| formula | space group | system | functional | remark | result | measured |
|---|---|---|---|---|---|---|
| ordered Sn₀.₀₆₂₅Ge₀.₃₇₅Si₀.₅₆₂₅ | Pm | Pb(Si) center (site 1 of 9), 1 in every 18 substituted | WC | doubtful: it includes the strain energy of another functional's geometry | substitution energy 0.98 eV | - |
| chalcopyrite ZnSnP2 | I-42d | Cr substituting for Sn, 1 in 8 | r²SCAN | - | substitution energy 0.74 eV | - |
| Sr₂Cu (010) surface | C2/m | 4.3-Å-thick slab | GGA-PBEsol | - | computed bandgap energy 0.00 eV | - |
| Rh₂CuAl₈ | C2/m | Ge(Al) center (13-fold site), 1 in every 24 substituted | r²SCAN | - | density of states N(E) averaged over approximately EF ± 0.4 eV 0.252 states/eV per atom | - |
| CaV₃O₈ | C2/m | - | r2SCAN+rVV10 | - | total magnetic moment per atom 0.08 Bohr magnetons per atom | - |
| BaMg2Ga6 | Immm | (100) surface, 8.6 Å film | r2SCAN+SOC | - | WF 3.70 eV | - |
| Sc5Ge3 | P63/mcm | Ru substituting for Ge, 1 in 12 | r²SCAN | - | lattice parameter a 7.917 angstrom; c 5.896 angstrom; mean distance between the dopant and its 11 nearest neighbours 2.916 angstrom; ΔV_atom/V_atom -0.269 % | - |
| RuRh₃Co₂Al₆ | P4/mmm | neutral V(Ru) center, 48-atom supercell | GGA-PBEsol | - | density of states N(E) averaged over approximately EF ± 0.4 eV 0.321 states/eV per atom; spin polarization near EF 7.98 %; net spin magnetisation per cell 1.659 Bohr magnetons; max. atomic spin moment ms 0.263 Bohr magnetons | - |
| Rb₂N₃I | P4/mbm | Br(I) center, 1 in every 8 substituted | HSE | - | computed largest spacing between adjacent energy levels near the Fermi level 5.141 eV; computed highest occupied to lowest unoccupied eigenvalue gap 5.141 eV | - |
| MgZn₄Cd₃S₂Se₂Te₄ | P1 | - | r²SCAN | - | electron band mass 0.13 m_e | - |
| IrNiCu₂Al₄ | Cmm2 | - | MS-PBEl | - | density of states N(E) averaged over approximately EF ± 0.4 eV 0.280 states/eV per atom | - |
| Mg₆PtGa₂ | P31m | Sn(Mg) center (13-fold site), 1 in every 36 substituted | HSE | - | density of states N(E) averaged over approximately EF ± 0.4 eV 0.312 states/eV per atom | - |
| Y3Ni2AuIn3 | P-62m | (10-10) surface, 13.0 Å film | vdW-DF2 | doubtful: it includes the strain energy of another functional's geometry | specific surface energy 0.94 J m⁻² | - |
| Cd4SnS4Se | R3m | - | HSE | - | density of states N(E) averaged over approximately EF ± 0.4 eV 0.044 states/eV per atom | - |
| Ti₂NbRu₆Al₃ | C2/m | neutral Ti(Ru) center (next to 4 Al, 1 Nb and 3 Ti), 24-atom supercell | HSE | - | density of states N(E) averaged over approximately EF ± 0.4 eV 0.374 states/eV per atom | - |
| Hg₂ZnS₃ | C2 | Ga(Hg) center, 25% Ga substitution | HSE06+D3(BJ) | - | computed largest spacing between adjacent energy levels near the Fermi level 0.470 eV; computed highest occupied to lowest unoccupied eigenvalue gap 0.000 eV | - |
| Pb₃Bi₂S₆ | P1̄ | - | r²SCAN | - | lattice parameter a 4.097 angstrom; lattice constant b 7.114 angstrom; c 21.12 angstrom | - |
| PdAl₆Ge₂ | P31m | - | r2SCAN-L | - | density of states N(E) averaged over approximately EF ± 0.4 eV 0.314 states/eV per atom | - |
| Ti₂PBi | P6₃/mmc | neutral Hᵢ center, 32-atom host supercell, chemical potentials taken from the elemental phases | GGA-PBEsol | - | energy of formation 0.48 eV | - |
| zinc orthosilicate phase II | - | - | LC-ωPBE | - | computed largest spacing between adjacent energy levels near the Fermi level 10.33 eV; computed highest occupied to lowest unoccupied eigenvalue gap 10.33 eV | Zn2SiO4 (willemite, R-3): band gap = 5.4 eV |
| ilmenite-type magnesium metagermanate | R3̄ | W(Mg) center, 1 in every 8 substituted | GGA-PBEsol | doubtful: the moment doesn't fit the electron count, so bands are partly filled on this k-mesh | computed largest spacing between adjacent energy levels near the Fermi level 3.460 eV; computed highest occupied to lowest unoccupied eigenvalue gap 0.000 eV | undoped MgGeO3 (Pbca): optical gap = 5.68 eV (polycrystal, 295 K, diffuse reflectance) |
| A15 niobium-three-tin | Pm3̄n | Ag(Sn) center, 1 in every 8 substituted | GGA-PBEsol | - | density of states N(E) averaged over approximately EF ± 0.4 eV 1.156 states/eV per atom | - |
| Cu2MnSiS4 | I-42m | (100) surface, 7.9 Å film | HSE | - | computed bandgap energy 0.00 eV | - |
| D022 TaPd₃ | - | Pt(Pd) center (site 2 of 2), 1 in every 27 substituted | r²SCAN | - | lattice parameter a 3.898 angstrom; c 8.002 angstrom; mean distance between the dopant and its 12 nearest neighbours 2.783 angstrom; ΔV_atom/V_atom 0.090 % | - |
| Co₂TeO₃Cl₂ | P2₁/m | - | rVV10 | doubtful: it relaxed to a cell whose proportions differ from the given one's by over 8% | electron band mass 6.92 m_e | - |
| GeS₂O₈ | C2/m | P(O) center (site 2 of 3), 1 in every 24 substituted | DFT-LDA | - | net spin magnetisation per cell 1 Bohr magnetons; max. atomic spin moment ms 0.299 Bohr magnetons | - |
| NbPd₁₂Sn₃ | P4/mmm | neutral V(Pd) center (site 4 of 5), 32-atom host supercell, chemical potentials taken from the elemental phases | GGA-PBEsol | - | energy of formation 2.00 eV | - |
| Sc2Te3 | R-3 | - | WC | - | C44 31.09 GPa; VRH Poisson's ratio 0.222; polycrystalline longitudinal elastic wave velocity vl 3.717 km/s; speed of sound (shear waves, polycrystal) 2.222 km/s; Debye characteristic temperature from elastic data 238.1 K | - |
| Pd5SnTe2 | - | neutral Pd vacancy (10-fold site) in a sheet, 32-atom cell, from the pure elements | SOGGA | doubtful: it includes the strain energy of another functional's geometry | energy of formation 1.40 eV | - |
| B2 cobalt monoaluminide | Pm3̄m | Hf(Al) center, 6.25% Hf substitution | MS-PBEl | - | density of states N(E) averaged over approximately EF ± 0.4 eV 0.528 states/eV per atom | - |
| ordered ZnS₀.₂₅Se₀.₇₅ (010) surface | Cm | 7.9-Å-thick slab | GGA-PBEsol | - | conduction band minimum below the vacuum level 3.74 eV | - |
| Mg₂TiAu₃ (110) surface | P4/mmm | 8.9-Å-thick slab | r²SCAN | - | average nearest-neighbour interatomic distance 2.757 angstrom; film thickness t from the outermost nuclear positions 6.935 angstrom; minimum interatomic distance 2.726 angstrom | - |